First-principles data

At the PBEsol level, Ni3In2Ge [P6/mmm] (-0.8% biaxial strain in the (11-20) plane) shows a calculated energy gap of 0.00 eV.

At the N12 level, Ge5Sn [Imm2] shows a calculated energy gap of 0.00 eV.

At the HSE06 level, Ge₃Si [P3m1, trigonal] ((0001) biaxial strain, ε = +1%) shows a calculated energy gap of 0.43 eV.

According to HISS, SbGa₃P₃As [R3m, rhombohedral] has a calculated energy gap of 0.00 eV.

At the PBEsol level, InGaN2 [P-4m2] (+2% biaxial strain in the (100) plane, other dimensions held) (remark: doubtful: the gap is so narrow that the bands may be crossed or inverted) shows a calculated energy gap of 0.08 eV. In the lab, In0.5Ga0.5N (alloy, wurtzite, P63mc) shows a band gap of 1.75 eV (film, 295 K, optical absorption).

According to r2SCAN, TiMn2Ga [Fm-3m] (+2.4% biaxial strain in the (001) plane, other dimensions held) (remark: doubtful) has a calculated energy gap of 0.00 eV.

According to HSE06, In₂PSb [R3m, rhombohedral] (constrained to the In₂AsSb lattice) has a calculated energy gap of 0.00 eV.

According to optB88-vdW, PtMn₃ [Pm3̄m, cubic] has a calculated energy gap of 0.00 eV. As measured, PtMn3 (cubic L1_2, Pm-3m) has a band gap of 0 eV (metallic, no gap).